First-principles data

BaSbF5 in Pbcm, orthorhombic was studied in DFT-r2SCAN, where its static dielectric constant equals 7.7.

Within r2SCAN+U and HSE06, MnVSb2O8 in Cmmm, orthorhombic is found to have a static dielectric constant of 11.7.

Within r2SCAN and HSE06, Rb2TcF6 in P-3m1, trigonal is found to have a static dielectric constant of 6.0.

Within r2SCAN and HSE06, Ba2LaCu2TaO8 in P4/mmm, tetragonal is found to have a static dielectric constant of 37.5.

Within r2SCAN and r2SCAN+rVV10, Na3Sr3GaP4 in P63mc, hexagonal is found to have a static dielectric constant of 14.0.

TiRuTe in F-43m, cubic was studied in DFT-r2SCAN, where its static dielectric constant equals 29.3.

Ag2SbBS4 in Pmn21, orthorhombic was studied in DFT-r2SCAN, where its static dielectric constant equals 24.1.

Sr3AlAs3 in Cmce, orthorhombic was studied in r2SCAN and r2SCAN+rVV10, where its static dielectric constant equals 15.6.

Within DFT-r2SCAN, Zn2AlO2N in Cmc21, orthorhombic is found to have a static dielectric constant of 8.9.

K2BiF5 in Pnma was studied in DFT-r2SCAN, where its static dielectric constant equals 9.1.

Within DFT-r2SCAN, Lu3Y5O12 in P1, triclinic is found to have a static dielectric constant of 12.8.

Within r2SCAN and r2SCAN+rVV10, alpha-platinic oxide in P63mc, hexagonal is found to have a static dielectric constant of 9.9.

Within r2SCAN+U and HSE06, CaLaFeTiO6 in Pc, monoclinic is found to have a static dielectric constant of 44.1.

Cu3PSe4 (copper selenophosphate) in Pmn21, orthorhombic was studied in DFT-r2SCAN, where its static dielectric constant equals 13.8.

orthorhombic silicon(IV) selenide was studied in r2SCAN and r2SCAN+rVV10, where its static dielectric constant equals 6.0.

Within r2SCAN and r2SCAN+rVV10, BaAsSe2 in C2, monoclinic is found to have a static dielectric constant of 14.3.

Within DFT-r2SCAN, Na4TeO5 in P-1, triclinic is found to have a static dielectric constant of 12.4.

orthorhombic MgSiN2 in Pna21 was studied in DFT-r2SCAN, where its static dielectric constant equals 8.3. In experiments on it, the static permittivity is 9.5 (powder).

Within DFT-r2SCAN, Tm2CdS4 in Fd-3m, cubic is found to have a static dielectric constant of 12.9.

RuSiP3O11 in R-3c, rhombohedral was studied in r2SCAN and HSE06, where its static dielectric constant equals 5.4.

Ba2LaTaO6 in R-3, rhombohedral was studied in DFT-r2SCAN, where its static dielectric constant equals 45.0. In the lab, Ba2LaTaO6 (phase not stated) shows a static permittivity of 37.1 (ceramic, microwave frequency).

AgMnV2O7 in C2 was studied in r2SCAN+U and HSE06, where its static dielectric constant equals 15.9.

Within r2SCAN and r2SCAN+rVV10, TeSe2 in R-3m, rhombohedral is found to have a static dielectric constant of 98.6.

K2SrCdSb2 in Pmc21, orthorhombic was studied in r2SCAN and r2SCAN+rVV10, where its static dielectric constant equals 14.5.